Simulation summary

Calculations on BaSr3Au4Sb4 [C2/m] with r²SCAN yield a density of 7.985 g/cm3, an avg. NN distance rNN of 2.987 Å, an a-axis lattice constant of 19.70 Å, a b-axis lattice constant of 4.742 Å, a c lattice constant of 8.206 Å and an angle β between the conventional lattice vectors a and c of 114.6 deg. With LDA, we obtain for YHfIn2 intermetallic [P4/mmm, #123] a mean density of states in a window of roughly ±0.2 eV centred on EF of 0.773 states/eV per atom and an average vF of 3.630 10⁵ m/s. Calculations on RbBrF2 [P63/mmc] with HISS yield a calculated direct band gap of 5.515 eV, a hole effective mass (harmonic mean over directions) of 2.785 m0, a stiffness matrix element C11 of 20.24 GPa, a stiffness matrix element C12 of 10.43 GPa, a stiffness matrix element C13 of 12.90 GPa and a stiffness matrix element C33 of 26.54 GPa. With HSE06, we obtain for Rh2Sn3Pb intermetallic [Fmm2, #42] (at 12 GPa) (remark: without LO-TO splitting) a highest-frequency Γ mode without LO–TO splitting of 268 cm-1. With r²SCAN, we obtain for In3P2As [C222, #21] a hole effective mass (harmonic mean over directions) of 0.121 m0 and a Γ-point frequency of the computational cell's topmost phonon branch of 323.6 cm-1. In the lab, SrSiO3 (C2/c) at ambient pressure shows a volume of 14.87 Å³/atom (293 K, diffraction). Calculations on SrSiO3 [Pm-3m, #221] (at 10 GPa) with HSE06 yield an average volume per atom of 9.4 Å^3/atom. With PET-OMat-S+D3(BJ) (machine-learned potential), we obtain for magnesium zinc oxide (MgZnO2) [P-3m1, #164] (at 10 GPa) an average volume per atom of 9.2 Å^3/atom. Calculations on Mg2Be3S4Se [Imm2] with DD-r2SCANH yield a calculated band gap of 4.17 eV. Calculations on MgHfGa6 intermetallic [P4/mmm, #123] with N12 yield a formation enthalpy of -0.32 eV atom⁻¹. Calculations on CdTiTeO6 [P312, #149] with evGW0@PBEsol yield a calculated direct band gap of 4.835 eV. Calculations on TiTa intermetallic [Imma, #74] with PBEsol yield an average volume per atom of 17.0 Å^3/atom. Calculations on Cd2Si2P3Sb [C2] with LDA yield an electron effective mass of 0.20 m0. With PBEsol, we obtain for Cd2Sn2As2BiSb [C2, #5] (at 2 GPa) a minimum optical phonon frequency ω_min at the Γ point (imaginary modes negative) of 22.49 cm-1. With LDA, we obtain for NaLi2Bi intermetallic [R3m, #160] a formation enthalpy of -0.47 eV atom⁻¹. Experiment gives WSSe (Janus 2H-type monolayer, P3m1) a highest zone-centre phonon of 420 cm⁻¹ (monolayer, 298 K, Raman). Calculations on WSSe [P-6m2] (+1.2% shear strain between [1-100] and [0001]) with r2SCAN+D3(BJ) (remark: without LO-TO splitting) yield a highest-frequency Γ mode without LO–TO splitting of 431 cm-1. Calculations on HfPtPdCu [I-4m2] (+2.4% biaxial strain in the (001) plane, other dimensions held) with r²SCAN (remark: without LO-TO splitting) yield a highest-frequency Γ mode without LO–TO splitting of 160 cm-1. Calculations on SrGeF6 [Fm-3m, #225] (-1.2% biaxial strain in the (111) plane) with DD-r2SCANH+SOC yield a calculated direct band gap of 13.48 eV. Calculations on InAl2PSb2 [P3m1, #156] with PBEsol yield a formation enthalpy of -0.12 eV atom⁻¹. With PET-OMAD-S (machine-learned potential), we obtain for hafnium zirconium hydride (HfZrH4) [P4/mmm, #123] a shear modulus (VRH average) of 22.60 GPa, an aggregate Young's modulus Y (VRH) of 64.46 GPa, a Γ-point frequency of the computational cell's topmost phonon branch of 1344 cm-1, a ΔE_mix vs. I4/mmm ZrH2 and I4/mmm HfH2 of 0.322 meV/atom, a Hill-averaged Poisson ratio of 0.426 and a speed of sound (longitudinal, polycrystalline) of 4.483 km/s. With MS-B86bl, we obtain for aluminum telluride (Al2Te3) [I41md, #109] an average volume per atom of 37.3 Å^3/atom. With r²SCAN, we obtain for Lu6TaO12 [R-3] a density of 9.767 g/cm3, an avg. NN distance rNN of 2.091 Å, an a-axis lattice constant of 9.599 Å, a c lattice constant of 9.093 Å and a mean interatomic distance between lutetium and its 6 nearest neighbouring atoms of 2.235 Å. Calculations on Sr2SiF8 [C2/m, #12] (+3% uniaxial strain along [001]) with WC yield an average volume per atom of 14.4 Å^3/atom. Calculations on Sc2S2Te [P-3m1, #164] with PBEsol yield a calculated direct band gap of 1.040 eV. Calculations on Pd3InSnBi intermetallic [R3, #146] with r²SCAN (remark: without LO-TO splitting) yield a highest-frequency Γ mode without LO–TO splitting of 185 cm-1. With SCAN, we obtain for cesium yttrium telluride (CsYTe2) [R3m, #160] an average volume per atom of 39.8 Å^3/atom. Calculations on Nb3IrPt2 [P4/mmm] with r²SCAN yield an e-ph resistivity at 300 K (I ∥ ab) of 14.32 μΩ-cm, an e-ph resistivity at 300 K (I ∥ c) of 23.09 μΩ-cm, an electron-phonon coupling constant λ of 0.581 and an electron MFP at 300 K of 6.864 nm. Calculations on cadmium mercury sulfide (Cd5HgS6) [P31m, #157] with r²SCAN yield an average volume per atom of 25.5 Å^3/atom. With r²SCAN, we obtain for wurtzite BeS (+1% biaxial strain in the (0001) plane) a perpendicular strain ε⊥ along the (0001) normal of -0.323 %. Experiment gives CuGaTe2 (I-42d) a band gap of 1.23 eV (chalcopyrite). Calculations on chalcopyrite CuGaTe2 [I-42d, #122] with HSE06 yield a calculated band gap of 1.33 eV. With LDA, we obtain for γ-TiAl (-3% uniaxial strain along [001], other dimensions held) a mean density of states in a window of roughly ±0.2 eV centred on EF of 0.878 states/eV per atom, an average vF of 3.756 10⁵ m/s, an energy difference ΔE with respect to the unstrained lattice of 7.214 meV/atom and a σ_uniaxial (tensile > 0) of -5.160 GPa. Calculations on Sc4HfZrCo6 intermetallic [I4/mmm, #139] with PBEsol+DMFT yield a highest long-lived on-site d-electron moment in the paramagnetic (PM) phase of 0.364 μ_B, a largest instantaneous d-shell magnetic moment of 1.457 μ_B and a m*/m_band of 1.649. With MACE-MPA-0 (machine-learned potential), we obtain for ScNi5 [Cmmm] a minimum optical phonon frequency ω_min at the Γ point (imaginary modes negative) of 129.4 cm-1.